Simulation summary

At the r²SCAN level, Y2W2Ge2C in C2/m, No. 12 shows a mean atomic volume of 18 Å³/atom.

According to r²SCAN, ordered Cd0.5Zn0.5O in I-42d, No. 122 has a mean atomic volume of 14 Å³/atom.

According to r²SCAN, MgMnCu4Al2 in I41/amd, No. 141 has a mean atomic volume of 13 Å³/atom.

According to r2SCAN+U, CaWF6 in R-3, No. 148 has a mean atomic volume of 17 Å³/atom.

According to r²SCAN, CsIrTeO6 in Imma, No. 74 has a mean atomic volume of 15 Å³/atom.

According to r²SCAN, Ba4Pt3O9 in P1, No. 1 has a mean atomic volume of 16 Å³/atom.

At the r2SCAN+rVV10 level, Na4SnTe4 in P212121, No. 19 shows a mean atomic volume of 32 Å³/atom. Experiment gives Na4SnTe4 (P212121) a volume of 32.46 Å³/atom (diffraction).

According to r²SCAN, Cs3Te2OF10 in I4/mmm, No. 139 has a mean atomic volume of 22 Å³/atom.

According to r²SCAN, Ca3Nb4O12F2 in R-3m, No. 166 has a mean atomic volume of 14 Å³/atom. When Ca3Nb4O12F2 (P4332) is measured, the volume is 13.59 Å³/atom (diffraction).

According to r2SCAN+U, Cs2CuHgF6 in I4/mmm, No. 139 has a mean atomic volume of 18 Å³/atom.

According to r²SCAN, La2AuZnGe2 in Pmm2, No. 25 has a mean atomic volume of 24 Å³/atom.

According to r2SCAN+U+rVV10, LiSrMnBr6 in P312, No. 149 has a mean atomic volume of 29 Å³/atom.

According to r²SCAN, NaCd2ScF8 in Cmmm, No. 65 has a mean atomic volume of 15 Å³/atom.

According to r²SCAN, SrHfSi2O7 in C2 has a mean atomic volume of 13 Å³/atom.

At the r²SCAN level, YNiZnSi2 in I-4m2, No. 119 shows a mean atomic volume of 16 Å³/atom.

At the r2SCAN+rVV10 level, RbLiTlI3 in P21/m, No. 11 shows a mean atomic volume of 41 Å³/atom.